First-principles data

orthorhombic KB$_{5}$O$_{6}$(OH)$_{4}$·2H$_{2}$O (Aea2, orthorhombic) was studied in r2SCAN+rVV10, where its calculated least direct gap equals 6.26 eV.
tetragonal Br2 Ho1 O2 Tb1 (P4mm, tetragonal) was studied in r2SCAN+rVV10 (remark: 4f levels left out), where its calculated least direct gap equals 4.84 eV.
Within r2SCAN, cubic Cd3 S4 Zn1 (P$\bar{4}$3m, cubic) is found to have a calculated least direct gap of 1.74 eV.
orthorhombic silicon diselenide was studied in r2SCAN+rVV10, where its calculated least direct gap equals 2.22 eV.
Ag3AlF6 (C2/m) was studied in r2SCAN, where its calculated least direct gap equals 1.91 eV.
Within r2SCAN+rVV10, BiIn2S4 (P4/nnc) is found to have a calculated least direct gap of 2.50 eV and a calculated band gap with spin-orbit coupling of 1.78 eV.
rhombohedral alite (tricalcium silicate) was studied in r2SCAN, where its calculated least direct gap equals 4.29 eV.
Within r2SCAN+rVV10, hexagonal Ce1 Cl2 H1 (P6$_{3}$/mmc, hexagonal) is found to have a calculated least direct gap of 0.83 eV.
In experiments on Fe2GeO4 (spinel, Fd-3m), the optical gap is 2.3 eV (single crystal, approximate, optical absorption edge). Fe2GeO4 (I41/a) was studied in r2SCAN+U, where its calculated least direct gap equals 1.65 eV.
Sr6HfO8 (Fm-3m) was studied in r2SCAN, where its calculated least direct gap equals 4.14 eV and its calculated band gap with spin-orbit coupling equals 4.11 eV.
Experiment gives BeTe (F-43m) a band gap of 2.8 eV. Experiment gives BeTe (zinc blende, F-43m) a smallest direct gap of 4.1 eV (300 K, optical reflection). Within r2SCAN+rVV10, rhombohedral BeTe (beryllium telluride) (R$\bar{3}$m, rhombohedral) is found to have a calculated least direct gap of 3.05 eV and a calculated band gap with spin-orbit coupling of 1.98 eV.
Within r2SCAN+rVV10, rhombohedral ZrNI (zirconium nitride iodide) (R$\bar{3}$m, rhombohedral) is found to have a calculated least direct gap of 2.15 eV and a calculated band gap with spin-orbit coupling of 0.60 eV.
orthorhombic Ba1 La2 Te4 (Pnma, orthorhombic) was studied in r2SCAN+rVV10, where its calculated least direct gap equals 1.15 eV and its calculated band gap with spin-orbit coupling equals 0.98 eV.
As measured, ReSeS (alloy, P-1) has an optical gap of 1.39 eV (exciton peak in optical absorption). Within r2SCAN+rVV10, triclinic ReSeS (rhenium sulfide selenide) (P$\bar{1}$, triclinic) is found to have a calculated least direct gap of 1.18 eV and a calculated band gap with spin-orbit coupling of 1.04 eV.
Within r2SCAN+rVV10, monoclinic Ga2 Se5 (C2/m, monoclinic) is found to have a calculated least direct gap of 1.75 eV.
Experimentally, BaSe3 (P-421m) has a smallest direct gap of 1.7 eV (powder, optical absorption edge). Within r2SCAN+rVV10, tetragonal BaSe$_{3}$ (barium triselenide) (P$\bar{4}$2$_{1}$m, tetragonal) is found to have a calculated least direct gap of 1.39 eV.
As measured, Bi1 F1 S2 Sr1 (P4/nmm) has an optical gap of 1.07 eV (at an unstated temperature, by optical absorption, on a powder) and a band gap of 1.07 eV (tetragonal layered, powder, optical absorption). Within r2SCAN+rVV10, tetragonal Bi1 F1 S2 Sr1 (P4/nmm, tetragonal) is found to have a calculated least direct gap of 1.00 eV and a calculated band gap with spin-orbit coupling of 0.49 eV.
Within r2SCAN+U, CaV2O5 (Pmmn) is found to have a calculated least direct gap of 1.71 eV.
SrZnSbBr (R-3m) was studied in r2SCAN+rVV10, where its calculated least direct gap equals 0.30 eV and its calculated band gap with spin-orbit coupling equals 0.11 eV.
Within r2SCAN+U, rhombohedral Mn3 O6 W1 (R$\bar{3}$, rhombohedral) is found to have a calculated least direct gap of 2.04 eV and a calculated band gap with spin-orbit coupling of 1.78 eV.
When HfSe2 (P-3m1) is measured, the smallest direct gap is 2.02 eV (1T, reflectivity) and the band gap is 1.13 eV (1T octahedral layered). CdI2-type hafnium diselenide was studied in r2SCAN+rVV10, where its calculated least direct gap equals 1.76 eV and its calculated band gap with spin-orbit coupling equals 0.61 eV.
Within r2SCAN+U+rVV10, Ca3MnBr8 (R-3m) is found to have a calculated least direct gap of 4.03 eV.
SrV3O8 (C2/m) was studied in r2SCAN+U, where its calculated least direct gap equals 1.07 eV.
Within r2SCAN, monoclinic Ag3 F8 (P2$_{1}$/c, monoclinic) is found to have a calculated least direct gap of 0.85 eV.
Zn2MoO4(TeO3) (P21) was studied in r2SCAN, where its calculated least direct gap equals 3.84 eV and its calculated band gap with spin-orbit coupling equals 3.81 eV.
A randomly substituted solid solution of La$_{0.762}$Nd$_{0.238}$AlO$_{3}$ (Pm$\bar{3}$m, cubic) was studied in HSE06 (remark: 4f levels left out), where its calculated least direct gap equals 5.06 eV and its calculated gap bowing equals -0.71 eV.
AgMgVO4 (Pnma) was studied in r2SCAN, where its calculated least direct gap equals 2.73 eV.
BaNi2V2O8 (R-3) was studied in r2SCAN+U, where its calculated least direct gap equals 3.15 eV.
fresnoite-type Ba$_{2}$VSi$_{2}$O$_{8}$ was studied in r2SCAN+U, where its calculated least direct gap equals 2.42 eV.
Within r2SCAN+rVV10, orthorhombic F3 O1 Sb1 (Immm, orthorhombic) is found to have a calculated least direct gap of 3.03 eV and a calculated band gap with spin-orbit coupling of 2.54 eV.
When WO3 (P-1) is measured, the band gap is 2.6 eV (δ (triclinic), before transition to ε phase near -40 C). delta-tungstic oxide was studied in r2SCAN, where its calculated least direct gap equals 2.11 eV and its calculated band gap with spin-orbit coupling equals 2.06 eV.
In experiments on Mg1 O2 Zn1 (alloy, P63mc), the band gap is 4.5 eV (film). orthorhombic Mg1 O2 Zn1 (Pmc2$_{1}$, orthorhombic) was studied in r2SCAN, where its calculated least direct gap equals 2.66 eV.